First-principles data

1. Li2BaSrBr6 (P4/mmm): DFT (PBEsol) formation energy -1.94 eV/atom
2. CdGa2Bi2 (Cmmm): MACE-MPA-0 (machine-learned potential) formation energy 0.12 eV/atom
3. WReS4, atomically thin sheet: PET-MAD-S 1.6 (machine-learned potential) formation energy -0.72 eV/atom
4. Au3SnSb (P2/m): DFT (PBEsol) formation energy -0.05 eV/atom
5. Ga3Pb (Pm-3m): DFT (PBE) formation energy 0.08 eV/atom
6. CdBe4STe4 (Imm2): DFT (PBE) formation energy -0.45 eV/atom
7. SnSi3 (C2): PBE+SOC (remark: doubtful: it includes the strain energy of another functional's geometry) formation energy 0.26 eV/atom
8. ZrMoCN (R3m): PW91 (remark: doubtful: it includes the strain energy of another functional's geometry) formation energy -0.89 eV/atom
9. PbSiCSn (R3m): MS2 (remark: doubtful: it includes the strain energy of another functional's geometry) formation energy 0.21 eV/atom
10. Sc2YN3 (I4/mmm): AM05 (remark: doubtful: it includes the strain energy of another functional's geometry) formation energy -2.05 eV/atom
11. MnPtFe6 (P4/mmm): DFT (PBEsol) (remark: doubtful) formation energy -0.01 eV/atom
12. Zr2TiS6 (P-3m1): DFT-LDA formation energy -1.45 eV/atom
13. InAgO (Cmme): DFT (PBEsol) formation energy -0.29 eV/atom
14. β-brass (CuZn) (Pm-3m): PET-OMat-S (machine-learned potential) formation energy -0.09 eV/atom; vs measured: formation enthalpy = -23.9 kJ/mol, or -0.124 eV/atom
15. BaPbTiSnO6 (P4/nmm): DFT (PBE) formation energy -2.21 eV/atom
16. Al2B4N5As (Cm): PET-MAD-S 1.6 (machine-learned potential) (remark: doubtful: it includes the strain energy of another functional's geometry) formation energy -0.67 eV/atom